First-principles data

Experimentally, BaMgF4 (Cmc21) has a volume of 14.47 Å³/atom (150 K, diffraction).
Task: estimate the LAK result for orthorhombic barium magnesium fluoride (BaMgF4) (space group Cmc21).
Answer: volume 14.5 Å³/atom

Measurements on WSe2 (P63/mmc) find a formation enthalpy of -190 kJ/mol (at 298 K).
Q: What does MS2 give for 2H-tungsten diselenide?
A: The energy of formation is -0.57 eV/atom.

In experiments on LaN (Fm-3m), the Debye temperature is 300 K (B1, calorimetric, computed per mole of metal atoms only, low-temperature specific heat).
Task: estimate the MS2 result for rocksalt lanthanum nitride (space group Fm-3m).
Answer: longitudinal speed of sound 5.72 km/s, transverse speed of sound 3.22 km/s and Debye temperature 405 K

As measured, As (R-3m) has a C11 of 123.6 GPa (295 K, quoted from Pace et al.), a C12 of 19.7 GPa (α-As), a C13 of 64.3 GPa (single crystal, ultrasonic pulse echo), a C33 of 58.7 GPa (trigonal, single crystal, 298 K), a C44 of 22.5 GPa (trigonal, single crystal, 298 K) and a C66 of 50 GPa (single crystal, ultrasonic pulse echo).
Q: What does PBE0 give for gray arsenic (space group R-3m) (remark: it relaxed far from the starting structure; from a calculation that gave no moduli)?
A: The elastic constant C11 is 108 GPa, the elastic constant C12 is 18.0 GPa, the elastic constant C13 is 1.8 GPa, the elastic constant C33 is 1.9 GPa, the elastic constant C44 is 0.3 GPa and the elastic constant C66 is 45.2 GPa.

Task: estimate the SCAN result for cubic AlAu2Hf (space group Fm-3m).
Answer: energy of formation -0.73 eV/atom

Q: What does r2SCAN+rVV10 give for orthorhombic Ge3NiY (space group Cmmm)?
A: The energy of formation is -0.63 eV/atom.

In the lab, HgTe (F-43m) shows a zone-centre TO phonon of 14.6 meV (zincblende, 4 K).
Q: What does HSEsol give for zincblende mercury telluride?
A: The TO phonon at Γ is 113 cm⁻¹.

Measurements on FeGe (P213) find a volume of 12.89 Å³/atom (diffraction).
Q: What does revTPSS give for B20 iron germanide (space group P213)?
A: The volume is 12.1 Å³/atom.

In experiments on In2O16Rb2Te6 (P-1), the volume is 17.27 Å³/atom (298 K, diffraction).
Q: What does BEEF-vdW give for triclinic In2O16Rb2Te6 (space group P-1)?
A: The volume is 18.6 Å³/atom.

Experiment gives ZrO2 (P42/nmc) a band gap of 5.8 eV (tetragonal).
Task: estimate the HSEsol result for tetragonal zirconium dioxide (ZrO2) (space group P42/nmc).
Answer: calculated band gap 5.68 eV

Measurements on PdSe (P42/mbc) find a volume of 19.50 Å³/atom (153 K, diffraction).
Task: estimate the revPBE+D3 result for tetragonal palladium(II) selenide (PdSe) (space group P42/mbc).
Answer: volume 19.4 Å³/atom

As measured, AlAs (F-43m) has a shear modulus of 44 GPa, a Young's modulus of 116 GPa, a Poisson's ratio of 0.27, a C11 of 119.3 GPa (zinc blende, 300 K) and a C12 of 57.5 GPa (zincblende).
Task: estimate the rVV10 result for zincblende aluminum arsenide (space group F-43m).
Answer: isotropic shear modulus 39.6 GPa, isotropic Young's modulus 98.6 GPa, isotropic Poisson's ratio 0.247, elastic constant C11 101 GPa, elastic constant C12 46.9 GPa and elastic constant C13 46.9 GPa

When HgSe (F-43m) is measured, the formation enthalpy is -43.3 kJ/mol, or -0.224 eV/atom.
Task: estimate the PET-OMat (a learned potential that was trained on PBE), at its own relaxed structure and not DFT's result for zincblende mercury selenide.
Answer: energy of formation -0.19 eV/atom

In experiments on BP (F-43m), the electronic permittivity is 8.2 (zinc-blende).
Task: estimate the GGA-PBE result for zinc-blende BP (space group F-43m).
Answer: electronic permittivity 9.16

Task: estimate the AM05 result for skutterudite CeOs4P12.
Answer: net moment 0.00 μB/atom

Task: estimate the DFT-LDA result for cadmium tin phosphide chalcopyrite.
Answer: volume 24.4 Å³/atom

Experiment gives Ni2MnSn (Fm-3m) a formation enthalpy of -118.8 kJ/mol (298 K, direct reaction calorimetry).
Q: What does PET-OMat (a learned potential that was trained on PBE), at its own relaxed structure and not DFT's give for Heusler Ni2MnSn (space group Fm-3m)?
A: The energy of formation is -0.18 eV/atom.

In the lab, ThOS (P4/nmm) shows a band gap of 2.22 eV (single crystal, single-crystal optical absorption).
Q: What does HSE06, corrected for spin-orbit coupling give for tetragonal thorium oxysulfide (ThOS) (space group P4/nmm)?
A: The calculated least direct gap is 1.85 eV.

Task: estimate the r2SCAN meta-GGA result for double perovskite barium zinc tungstate (after r2SCAN+rVV10 structural relaxation) (remark: of the electrons alone, at long wavelengths).
Answer: refractive index 2.14 and birefringence 0.000

Measurements on BaRuO3 (R-3m) find a highest zone-centre phonon of 625 cm⁻¹ (9-layer polytype, single crystal, 300 K, Raman scattering).
Q: What does MS2 give for nine-layer rhombohedral barium ruthenate (remark: without LO-TO splitting)?
A: The top optical phonon is 638 cm-1.

Q: What does rVV10 give for B19 PdTi (space group Pmma)?
A: The net moment is 0.00 μB/atom.

Q: What does revPBE give for rutile iridium oxide?
A: The spin moment of Ir is 0.00 μB.

When ZrCo (Pm-3m) is measured, a = 3.197 Å (B2).
Task: estimate the r2SCAN meta-GGA result for CsCl-type zirconium cobalt.
Answer: lattice constant a 3.209 Å

As measured, FeSi (P213) has a highest zone-centre phonon of 454 cm⁻¹ (cubic B20, single crystal, 4 K, far-infrared reflectivity).
Q: What does vdW-DF2 give for B20 iron monosilicide (remark: without LO-TO splitting)?
A: The top optical phonon is 430 cm-1.